At the PBEsol level, neutral fluorine in an interstitial position in HgZn3Te4 (space group No. 25) (32-atom supercell) shows a theoretical widest gap near the Fermi level of 0.671 eV and a theoretical gap between filled and empty levels of 0.000 eV.

According to r2SCAN, B substituting for Ga (site 5 of 5) in Ga7AlP6As2 (space group Cmm2) (7.14% B) has a theoretical widest gap near the Fermi level of 1.460 eV and a theoretical gap between filled and empty levels of 1.460 eV.

At the HSE06 level, InGa4AlSb6 (space group No. 3) shows a theoretical widest gap near the Fermi level of 0.812 eV and a theoretical gap between filled and empty levels of 0.812 eV.

According to BEEF-vdW, a phosphorus-for-antimony substitution in paraelectric antimony sulphoiodide (1-in-8 replacement) has a theoretical widest gap near the Fermi level of 1.682 eV and a theoretical gap between filled and empty levels of 1.682 eV. When undoped SbSI (paraelectric orthorhombic Pnma) is measured, the band gap is 1.89 eV (single crystal, 300 K, optical absorption spectroscopy).

According to vdW-DF-cx, a lutetium-for-tin substitution in cubic barium metastannate (space group No. 221) (1-in-8 replacement) has a theoretical widest gap near the Fermi level of 1.540 eV and a theoretical gap between filled and empty levels of 0.000 eV. Measurements on BaSnO3 (cubic perovskite, Pm-3m) find a band gap of 2.99 eV (single crystal, 298 K, indirect, melt-grown, undoped, optical absorption).

At the HSE06 level, a thallium-for-indium substitution (site 2 of 3) in In2GaAlSb4 (space group No. 115) (1-in-8 replacement) shows a theoretical widest gap near the Fermi level of 0.590 eV and a theoretical gap between filled and empty levels of 0.590 eV.

According to HSE06+D3(BJ), In8Te3Se4S (space group P3m1) has a theoretical widest gap near the Fermi level of 0.830 eV and a theoretical gap between filled and empty levels of 0.830 eV.

At the HSE06 level, Mg7ZnO8 (space group Pmmm) shows a theoretical widest gap near the Fermi level of 5.742 eV and a theoretical gap between filled and empty levels of 5.742 eV.

At the HSE06 level, a neutral Te-on-S antisite in a sheet of Hf3S3Se2Te (36-atom cell) shows a theoretical widest gap near the Fermi level of 1.132 eV and a theoretical gap between filled and empty levels of 1.132 eV.

At the DD-PBE0 level, ZrGeO4 (space group I41/a) shows a theoretical widest gap near the Fermi level of 6.229 eV and a theoretical gap between filled and empty levels of 6.229 eV.

According to HSE06+D3(BJ), Sb substituting for Se (site 2 of 4) in In5Ga3Se4S4 (space group P1) (1 in 8) has a theoretical widest gap near the Fermi level of 0.443 eV, a theoretical gap between filled and empty levels of 0.000 eV, a net spin moment of the cell of 1 μB and a largest spin moment on one atom of 0.206 μB.

According to r2SCAN+rVV10, an iron-for-manganese substitution (site 1 of 2) in Cs2Mn3Se4 (space group No. 72) (1-in-12 replacement) (remark: not the ground state) has a theoretical widest gap near the Fermi level of 0.895 eV and a theoretical gap between filled and empty levels of 0.895 eV.

According to LAK, lutetium orthotantalate (space group No. 12) has a theoretical widest gap near the Fermi level of 4.551 eV and a theoretical gap between filled and empty levels of 4.551 eV.

According to HSE06, CsLiCdTe2 (space group No. 119) has a theoretical widest gap near the Fermi level of 2.389 eV and a theoretical gap between filled and empty levels of 2.389 eV.

According to M08-SO, a sodium-for-magnesium substitution in wolframite-type magnesium wolframate (1-in-4 replacement) (remark: doubtful) has a theoretical widest gap near the Fermi level of 3.963 eV. In experiments on MgWO4 (P2/c), the optical gap is 4.17 eV (at an unstated temperature, by ultraviolet–visible spectroscopy, on a sample made by solid-state reaction).

According to HSE06, tristrontium dibismuthide (space group No. 167) has a theoretical widest gap near the Fermi level of 1.007 eV and a theoretical gap between filled and empty levels of 1.007 eV.